Formula & Space group & Case & experimental value & Functional & Remark & Result \\
\hline
TaGa₂Se₅ & P6₃/mmc & - & - & r²SCAN+rVV10 & - & volume 22.2 Å³ per atom \\
Ti₃MgO₆ & R3 & - & - & r²SCAN & - & largest atomic moment 0.50 μB; magnetisation 0.23 T; size of the spin polarisation at Fermi level 100 %; lead of parallel spins over the best other order 16 meV per magnetic atom \\
Cu₅O₄ & C2/m & - & - & r²SCAN+U & - & volume 11.2 Å³ per atom \\
Ga₂Be₄Ge₃SiN₁₀ & C2 & (101̄) slab & - & r²SCAN & - & ionization energy 6.05 eV \\
Cu3In3Ga2P2S6 & I-42m & light: 638, lifetime: 1, gap: HSE06, bands: semilocal & - & AMSET (on r²SCAN's bands) & - & mobility of electrons in the cell 869.1 cm²/(V s); mobility of holes in the cell 42.3 cm²/(V s) \\
Rh₃NiCo₂Li₂ & P6̄m2 & - & - & GGA-PBEsol & the magnetic order is undecided & largest atomic moment 1.87 μB; magnetisation 0.64 T; size of the spin polarisation at Fermi level 42 %; lead of parallel spins over the best other order 0.0 meV per magnetic atom \\
Ru₂FeCuO₆ & Ibca & - & - & r²SCAN+U & - & magnetic moment 0.10 μB per atom \\
Ir₂TiO₇ & C2/m & - & - & r²SCAN+rVV10 & - & density 8.32 g/cm³; energy above competing phases 118 meV/atom; cohesive energy 5.50 eV/atom; states at Fermi level 0.15 per eV per atom \\
double perovskite CuBiCs₂Cl₆ & - & - & - & HSEsol & - & volume 28.1 Å³ per atom \\
Co3Zn & Pm-3m & - & - & r²SCAN & - & density 8.80 g/cm³; energy above competing phases 94 meV/atom; cohesive energy 3.85 eV/atom; states at Fermi level 0.93 per eV per atom \\
Ti2P & Pnnm & (320) surface & - & r²SCAN & - & surface energy 2.29 J/m² \\
AgBI₄ & Cmcm & - & - & r²SCAN & - & density 5.05 g/cm³; cohesive energy 2.44 eV/atom \\
UAgSmO₅ & P1̄ & - & - & r²SCAN+rVV10 & - & volume 15.0 Å³ per atom \\
Li2Y2Ge2Mo9O24 & R3m & - & - & r²SCAN+rVV10 & - & shear modulus 47 GPa \\
Mn₄N₃ & C2/m & - & - & r²SCAN & - & magnetic moment 0.00 μB per atom \\
Cu₁₁Pd₃Ni₆Co₈ & P4/mmm & - & - & r²SCAN & - & volume 11.4 Å³ per atom \\
RbBaHgSb & P4/nmm & donors: 5, acceptors: 5, bias: 0.3 & - & HSE06 with spin-orbit coupling & - & theoretical excess of its least direct gap over that gap 0.08 eV; density-of-states mass of the n side's electrons 1.20 mₑ \\
WInN₃ & I2₁2₁2₁ & - & - & r²SCAN & - & formation energy -0.15 eV per atom \\
In₂AuZr₂ & Pbam & - & - & r²SCAN & - & magnetic moment 0.00 μB per atom \\
VInNdN₃ & Cmcm & - & - & r²SCAN & - & volume 17.6 Å³ per atom \\
In₃Rh₄Ni₉ & P4̄3m & (110) slab & - & r²SCAN & - & surface energy 1.64 J/m² \\
B-gadolinium oxide & - & - & optical gap 5.1 eV (roughly, at an unstated temperature, by electron energy-loss spectroscopy, on a thinned polycrystal) & r²SCAN & - & theoretical least direct gap 4.01 eV \\
PaBiCl₈ & Pnma & (201) slab & - & r²SCAN+rVV10 & - & surface energy 0.09 J/m² \\
Zr3B2P8O24F10 & P-1 & - & - & r²SCAN+rVV10 & - & bulk modulus 24 GPa \\